Crystal, Symmetry, System, Method, Remark, Result, lab value
ZrTaC2, P4/nmm, "(100) surface, 4.8 Å film", PBEsol, -, workfunction 3.70 eV, -
Ag5BiTe6, C2/m, "neutral Bi-on-Te antisite (site 2 of 2), 36-atom cell, from the pure elements", PBEsol, doubtful, formation energy 0.39 eV, -
GaGe₃Ti₂ (010), Amm2, 10.9 Å slab, PET-OMAD-S (machine-learned potential), -, surface energy σ 1.74 J m⁻², -
Co₄TaZr, F4̄3m, "Hf_Zr, substitution level 1/4", r2SCAN, -, D(E) averaged from about 0.4 eV below to about 0.4 eV above EF 1.041 states/eV per atom; spin polarization around the Fermi energy 3.35 %; total magnetic moment per cell 19.93 Bohr magnetons; maximum site-projected spin moment 1.448 Bohr magnetons, -
copper metavanadate (110), P1̄, 6.4 Å slab, HISS, -, maximum site-projected spin moment 0.784 Bohr magnetons, -
Lu2SiO5, P21/c, "Se substituting for Si, 1 in 4", DD-RSH-CAM, -, theoretical largest gap near EF 6.333 eV; theoretical gap between the highest occupied and lowest unoccupied levels 6.333 eV, undoped Lu2SiO5 (C2/c): optical gap = 6.6 eV (8 K)
Y3Ag2Al7, C2/m, -, LDA, -, D(E) averaged from about 0.4 eV below to about 0.4 eV above EF 0.371 states/eV per atom, -
wurtz-stannite Cu₂MgS₄Si, -, "W_Mg, substitution level 1/4", PBEsol+U, -, total magnetic moment per cell 2 Bohr magnetons; maximum site-projected spin moment 0.792 Bohr magnetons, -